## 1T-hafnium disulfide (P-3m1, No. 164)
GW (G0W0@LDA) results
theoretical energy gap: 1.86 eV
measured: band gap = 2.0 eV (1T layered)

## tetragonal LaSc (P4/mmm, No. 123), (001)-plane biaxial strain: -2%
optB88-vdW results
theoretical energy gap: 0.00 eV